Calculated properties

Calculations on full-Heusler Co2FeAl with EAM (force field) yield a volume of 12.2 Å3/atom.

Calculations on MgSiO3 [R3c] with r2SCAN meta-GGA yield an average electron effective mass of 0.43 m_0.

Calculations on GeSi3O8 [Immm] with LDA (VWN) yield a theoretical band gap of 3.61 eV.

With PET-MAD-S 1.6 (machine-learned potential), we obtain for Au4InSn [C2, #5] (biaxially strained by +1.6% in the (001) plane) (remark: doubtful) a strain energy per atom of 5.075 meV atom⁻¹ and a ⟨σ_∥⟩ (tension positive) of 2.213 GPa.

Calculations on Mn5FeSn2 [Amm2, #38] (under 5 GPa) with GGA-PBEsol yield a volume of 12.8 Å3/atom.

With DFT-LDA, we obtain for YSc2In2N5 [R3m, #160] (biaxially strained by +0.8% in the (0001) plane) a volume of 12.2 Å3/atom.

Calculations on SiC [Imm2, #44] with GGA-PBE (remark: without LO-TO splitting) yield a top zone-centre optical mode of 886 cm^-1. Experimentally, SiC (3C (zinc blende), F-43m) has a highest zone-centre phonon of 797.5 cm⁻¹ (292 K, FTIR reflectance).

Calculations on Mn2FeNbO6 [R3, #146] with GGA-PBEsol (remark: not the ground state) yield a lattice parameter along the a axis of 5.042 angstrom, a c of 14.10 angstrom, a theoretical density of 5.689 g/cm³ and an average nearest-neighbor distance ⟨d_NN⟩ of 1.971 angstrom.

Calculations on BeZnO2 [P3m1] (-1.5% biaxial strain in the (0001) plane) with PET-MAD-S 1.6 (machine-learned potential) yield a volume of 9.0 Å3/atom.

Calculations on TaAs [I41md, #109] with GGA-PBE yield a bulk elastic modulus of 176 GPa.

Calculations on ordered Ga0.25Al0.75N [P3m1, #156] with DFT-LDA yield a volume of 10.5 Å3/atom.

Calculations on Au3CuSn2 [Immm, #71] with GGA-PBE (remark: doubtful: it relaxed to a cell whose proportions differ from the given one's by over 8%) yield a density of states within about 0.2 eV of the Fermi energy of 0.333 states/eV per atom.